First-principles data

Formula  Space group  System  lab value  Functional  Remark  Highest Γ-point phonon frequency [cm-1]
MoTe2  -  nanosheet, under an in-plane biaxial strain of +4%  -  LDA  without LO-TO splitting  293
CN3Zr6  R3  -  -  PET-OMAD-S (machine-learned potential)  without LO-TO splitting  596
w-BN  P6_3mc  -  BN (hexagonal, AA' stacking, P63/mmc): highest zone-centre phonon = 1366 cm⁻¹ (Raman spectroscopy)  PBEsol  without LO-TO splitting  1119
C3HfTaW  I4mm  -  -  PET-OMat-S (machine-learned potential)  without LO-TO splitting  657
FeB2  Pnma  -  -  PBEsol  without LO-TO splitting  945
ordered NbS0.5Se1.5  P3m1  -  -  GFN1-xTB (tight binding)  without LO-TO splitting  318
CdO6Sn2Zn  R3  -  -  PBEsol  without LO-TO splitting  601
Cd3Pb3S2Se4  P4mm  -  -  PET-OMat-S (machine-learned potential)  without LO-TO splitting  236
cubic AgO3Ta  -  (001) in-plane biaxial strain of -1%  -  PBEsol  without LO-TO splitting  604
Ga4S2SeTe  R3m  -  -  SevenNet-0+D3(BJ) (machine-learned potential)  without LO-TO splitting  294
delta′-NbN  P63/mmc  +2% biaxial strain in the (0001) plane  -  r2SCAN  without LO-TO splitting  645
CdPbS2  Pmmn  -  -  PBEsol  without LO-TO splitting  252
ordered Sc0.6In0.4N  I4/mmm  -  -  PBEsol  without LO-TO splitting  622
Zn2Hg2SeSTe2  Pmm2  -  -  SevenNet-0 (machine-learned potential)  without LO-TO splitting  217
CdKSb  P4/nmm  (001) in-plane biaxial strain of -2%  -  PET-MAD-S 1.6 (machine-learned potential)  without LO-TO splitting  147
C2Ge2NbSi3  P3m1  -  -  PET-MAD-S 1.6 (machine-learned potential)  without LO-TO splitting  741